Simulation summary

Co₂GeS₄ (P4̄2m)
functional: r2SCAN
heat of formation: -0.45 eV/atom

AgBe₃AlO₅ (silver beryllium aluminum oxide) (R3m)
functional: r2SCAN
total magnetic moment per atom: 0.00 Bohr magnetons per atom

RbNaO (rubidium sodium oxide) (P4/nmm)
functional: PBE
D_calc: 3.66 g/cm3
atomization energy per atom: 2.70 eV/atom

Zr₆SiSb₂ (P6̄2m)
functional: r2SCAN
E_hull (compound itself excluded from the hull): -40 meV/atom
density of states at the Fermi level: 0.31 per eV per atom

intermetallic Mg₂Rh₃Ga (P3̄m1)
functional: r2SCAN
D_calc: 8.36 g/cm3
E_hull (compound itself excluded from the hull): -8 meV/atom
atomization energy per atom: 4.41 eV/atom
density of states at the Fermi level: 0.36 per eV per atom

Ag₂BiSe₂ (silver bismuth selenide) (P3̄m1)
functional: r2SCAN
mean atomic volume: 24.5 Å³/atom

LiCa₂F₅ (lithium calcium fluoride) (C2/c)
functional: PBE
D_calc: 3.09 g/cm3
E_hull (compound itself excluded from the hull): 37 meV/atom
atomization energy per atom: 5.04 eV/atom

Cd₂TaO₃(BO₃) (Cmcm)
functional: r2SCAN
high-frequency dielectric constant ε∞ (r2SCAN): 4.12

Rb2PtH4 (I4/mmm)
functional: r2SCAN
total magnetic moment per atom: 0.00 Bohr magnetons per atom

Cs₃LuBr₆ (cesium lutetium bromide) (P2₁/c)
functional: HSE06
theoretical minimum direct band gap: 5.83 eV

Cs₃Bi₂Cl₉ (cesium bismuth chloride) (P3̄m1), gap: HSE06
functional: the Bethe-Salpeter equation (on r²SCAN's bands)
Eb^BSE (lowest singlet exciton): 0.551 eV
energy of the first bright exciton relative to the lowest singlet exciton: 0.000 meV
singlet–triplet energy gap ΔEST: 569.5 meV

rhombohedral AgBiSe₂
functional: HSE06
mean atomic volume: 24.9 Å³/atom
experiment: volume = 24.77 Å³/atom (diffraction)

Ta₅As₃Te₄ (R3m)
functional: r²SCAN+rVV10
mean atomic volume: 22.0 Å³/atom

Rb₂AgNbS₄ (rubidium silver niobium sulfide) (Fddd)
functional: r²SCAN+rVV10
theoretical E_gap: 2.01 eV

TaVGeC (P-3m1)
functional: r2SCAN
heat of formation: -0.51 eV/atom

LaGaTeO6 (P312)
functional: r²SCANh
heat of formation: -2.25 eV/atom

RbGaF₄ (rubidium gallium fluoride) (P4/mbm)
functional: HSEsol
theoretical minimum direct band gap: 8.17 eV
D_calc: 4.40 g/cm3
E_hull (compound itself excluded from the hull): -15 meV/atom

Cd₂Ni₃O₅ (cadmium nickel oxide) (R3̄m), start: HSE06
functional: G0W0 from HSE06
QP energy gap Eg from HSE06-based G0W0: 2.27 eV
minimum spin-conserving direct band gap (HSE06+G0W0): 2.27 eV
CBM exchange splitting (G0W0, HSE06 starting point): 0.10 eV
VBM exchange splitting ΔEex (G₀W₀/HSE06): 0.29 eV

KAgPd2F6 (Pmn21)
functional: r2SCAN
heat of formation: -1.72 eV/atom

HfCrP (hafnium chromium phosphide) (Pnma)
functional: r2SCAN
D_calc: 9.75 g/cm3
E_hull (compound itself excluded from the hull): 11 meV/atom
atomization energy per atom: 5.36 eV/atom
density of states at the Fermi level: 0.25 per eV per atom

GeAs (R3m)
functional: r²SCAN+D4
heat of formation: 0.05 eV/atom

UPdAs (uranium palladium arsenide) (P6₃/mmc)
functional: the free ion's multiplets
μ_eff (free f ion, 300 K): 3.8 μ_B

Y5CdAs4 (I4/m)
functional: r2SCAN
D_calc: 5.60 g/cm3
E_hull (compound itself excluded from the hull): 131 meV/atom
atomization energy per atom: 4.72 eV/atom
density of states at the Fermi level: 0.58 per eV per atom

TlCdClF₂ (P4mm)
functional: rev-vdW-DF2
E_exf per unit area: 64.2 meV/Å²
ionisation energy of a free-standing layer: 5.80 eV
net magnetic moment per unit area of a freestanding monolayer: 0 μB per nm²
theoretical smallest direct bandgap minus fundamental bandgap of an isolated layer: 0.07 eV
theoretical bandgap difference ΔEg (isolated layer minus bulk crystal): -1.44 eV